First-principles data

* Dy₃GaS₆ (space group Cmc2₁, No. 36): hybrid DFT (HSE06) (remark: 4f levels left out) theoretical electronic band gap 3.03 eV; vs experimental value: band gap 2.8 eV (powder, optical absorption edge)
* Ca₄MnFe₃O₁₀ (space group P2₁/c, No. 14): r2SCAN+U minimum iron–oxygen bond distance d_min 1.83 Å, minimum manganese–oxygen bond distance d_min 1.91 Å, minimum calcium–oxygen bond distance d_min 2.29 Å
* PdBrF (space group R3̄m, No. 166): DFT (r2SCAN) r²SCAN bandgap excluding SOC 0.90 eV
* Ni₆CuZn (space group P6̄m2, No. 187): DFT (r2SCAN) bare intraband plasma frequency ħω_p 5.31 eV, lowest principal unscreened plasma frequency 5.18 eV, ħω of the lowest plasmon 13.25 eV, −Re(ε)/Im(ε) at a wavelength of 633 nm 0.61, solar absorptance at zero transmittance 29 %, light transmittance τ_v of a 10 nm layer 25 %
* KNiUTe₃ (space group Cmcm, No. 63): r2SCAN+rVV10 Fermi-level density of states 0.31 per eV per atom
* TiIrPdGa (space group I4̄m2, No. 119): DFT (r2SCAN) elastic stiffness constant C11 275 GPa, elastic stiffness constant C12 192 GPa, elastic stiffness constant C13 167 GPa, elastic stiffness constant C33 325 GPa, elastic stiffness constant C44 89.4 GPa, elastic stiffness constant C66 156 GPa
* SrAu6Ge3 (space group R3): DFT (r2SCAN) ε_2^inter(3 eV) 12, ε_2^inter(5 eV) 5.1
* K3NaBe2F8 (space group P-3m1): DFT (r2SCAN) m_e* 0.58 m₀
* ZrTiNb₃ (space group Cmcm, No. 63): DFT (r2SCAN) ρλ figure of merit along the worst transport axis 10.8 ×10⁻¹⁶ Ω m²
* Ca₃ZnIn₁₂ (space group P4/mmm, No. 123): DFT (r2SCAN) nearest-neighbour spacing d(In–In) 3.14 Å, minimum zinc–indium bond distance d_min 3.14 Å, minimum calcium–indium bond distance d_min 3.29 Å
* La₃YSb₄ (space group Cmmm, No. 65): r2SCAN+rVV10 elastic stiffness constant C11 102 GPa, elastic stiffness constant C12 16.6 GPa, elastic stiffness constant C13 57.3 GPa, elastic stiffness constant C22 144 GPa, elastic stiffness constant C23 16.5 GPa, elastic stiffness constant C33 103 GPa
* SrMo₆Te₆ (space group P6̄, No. 174): r2SCAN+rVV10 molybdenum 4d occupation number per atom 5.2, occupied Mo 4d band center relative to the Fermi level -3.10 eV, tellurium 5s occupation number per atom 1.8, occupied Te 5s band center relative to the Fermi level -12.02 eV, tellurium 5p occupation number per atom 4.5, occupied Te 5p band center relative to the Fermi level -3.54 eV